First-principles data

| Formula | Space group | Case | Theory | Remark | Result | observed |
|---|---|---|---|---|---|---|
| tetragonal Al1 Ca2 Li1 Se4 | I-4, no. 82 | - | HSE06 hybrid DFT | - | calculated lowest direct bandgap 3.943 eV; reciprocal of the direction-averaged inverse hole effective mass 2.171 m0; polycrystalline shear modulus in the Voigt-Reuss-Hill approximation 9.20 GPa; modulus of elasticity (Hill average) 25.31 GPa; elastic constant C11 49.96 GPa; elastic constant C12 32.41 GPa | - |
| tetragonal Ge1 O4 Ti1 | I-4, no. 82 | lattice fixed to that of SiGeO4 | DFT (PBEsol) | - | calculated lowest direct bandgap 4.171 eV | - |
| orthorhombic C4H11NO2S | Pmn2_1, no. 31 | sheared by +3.38% between the [100] and [001] axes | rev-vdW-DF2 | - | calculated lowest direct bandgap 6.416 eV | - |
| corundum-type Mg4Ta2O9 | - | 50% unlike-species pairs, P-3c1 ordering | r2SCAN meta-GGA | - | calculated lowest direct bandgap 4.815 eV | - |
| tetragonal As2 Mg4 P1 Rb1 | P4/mmm, no. 123 | lattice fixed to that of CsMg4PAs2 | HSE06 hybrid DFT | - | calculated lowest direct bandgap 2.163 eV | - |
| monoclinic Br2 I1 Si1 | C2/m, no. 12 | - | TASK | - | calculated lowest direct bandgap 4.865 eV | - |
| rhombohedral Al1 Te6 Y3 | R-3, no. 148 | 1 GPa | evGW@r2SCAN | - | calculated lowest direct bandgap 2.102 eV | - |
| rutile SnO2 | P4_2/mnm, no. 136 | - | evGW0@r2SCAN | - | calculated lowest direct bandgap 3.273 eV | band gap 3.6 eV (300 K, optical) |
| orthorhombic Mg1 Pb1 S2 | Pmc2_1, no. 26 | lattice fixed to that of MgHgS2 | DD-RSH-CAM | - | calculated lowest direct bandgap 1.654 eV | - |
| cubic Ba1 Hg1 K1 Sb1 | P-43m, no. 215 | - | SCAN | - | calculated lowest direct bandgap 1.199 eV | - |
| cubic Kr | Fm-3m, no. 225 | - | mBEEF | - | calculated lowest direct bandgap 7.867 eV | Kr (solid, Fm-3m): band gap 11.6 eV (single crystal) |
| monoclinic ordered Cs1.5K0.5AgAs | Pm, no. 6 | - | DD-r2SCANH | - | calculated lowest direct bandgap 1.986 eV | - |
| tetragonal Al1 K1 O4 Si1 | I-4, no. 82 | - | r2SCAN0 | - | calculated lowest direct bandgap 7.444 eV; median of the energy distribution of optical transitions 16.16 eV | - |
| monoclinic Se1 Sn1 | P2_1/m, no. 11 | -3% uniaxial deformation along [100] | HISS+SOC | - | calculated lowest direct bandgap 0.910 eV; reciprocal of the direction-averaged inverse hole effective mass 0.120 m0 | unstrained Se1 Sn1 (orthorhombic, Pnma): smallest direct gap 1.2 eV (300 K); unstrained Se1 Sn1 (orthorhombic, distorted NaCl, Pnma): hole mass 0.15 m_e |
| orthorhombic Ca1 Se3 Sr2 | Cmcm, no. 63 | - | r2SCAN meta-GGA | - | calculated lowest direct bandgap 2.269 eV | - |
| monoclinic ordered Cd0.8Hg0.2Te0.4Se0.6 | Cm, no. 8 | (100) biaxial strain, ε = +3% | B1WC | doubtful | calculated lowest direct bandgap 0.442 eV | - |